DFT results

Within HSE06, substitutional Bi on the Te site (BiTe) (site 6 of 7) in W2Nb2SeTe7 (P3m1) (substitution level 1/21) (remark: doubtful: it includes the strain energy of another functional's geometry) is found to have a substitution energy of 1.48 eV.
Within OFR2, a neutral Au vacancy (11-fold site) in MgAu5Al (P4/mmm) (28-atom cell) is found to have a density of states within about 0.4 eV of the Fermi level of 0.302 states/eV per atom.
Neutral antisite In on the Sc sublattice (InSc) (site 3 of 3) in In4ZrSc5 (P4/mmm) (40-atom host supercell) was studied in r2SCAN+D3(BJ), where its density of states within about 0.4 eV of the Fermi level equals 0.743 states/eV per atom.
Within r2SCAN, the (0 1 0) facet of BiSn5Se6 (C2/m) (6.2 Å slab) (remark: doubtful) is found to have a work function of 4.17 eV.
Experimentally, IrTi (P4/mmm) has a volume of 14.74 Å³/atom (diffraction). IrTi (Cmcm) was studied in r2SCAN, where its volume equals 14.9 Å³ per atom.
Substitutional K on the Sr site (KSr) in Ca4Sr4Ba (I4/mmm) (substitution level 1/12) was studied in r2SCAN, where its density of states within about 0.4 eV of the Fermi level equals 1.195 states/eV per atom.
Substitutional Zr on the Ta site (ZrTa) in 6H-Ta2Ba4O9 (P63/m) (substitution level 1/4) was studied in r2SCAN, where its net spin moment of the cell equals 1 μB and its largest spin moment on one atom equals 0.492 μB.
Substitutional I on the S site (IS) (site 3 of 3) in a sheet of ordered ZrS1.75Se0.25 (substitution level 1/21) was studied in LDA (remark: doubtful), where its work function equals 5.29 eV.
TiV5Mn4 (P4/mmm) was studied in HSE06, where its calculated band gap equals 0.00 eV.
RuZn3CaO6 (R-3c) was studied in PBEsol+DMFT, where its largest lasting moment of a d shell in the paramagnet equals 1.731 μB and its largest instantaneous moment of a d shell equals 2.087 μB.
Within HSE03, the (1 1 0) facet of AuSrAs (I41md) (4.6 Å slab) is found to have an ionization potential of 3.69 eV.
The (0 0 1) facet of Ir2La5 (C2/c) (3.6 Å slab) was studied in MACE-MPA-0 (machine-learned potential) (remark: doubtful), where its surface energy equals 0.73 J/m².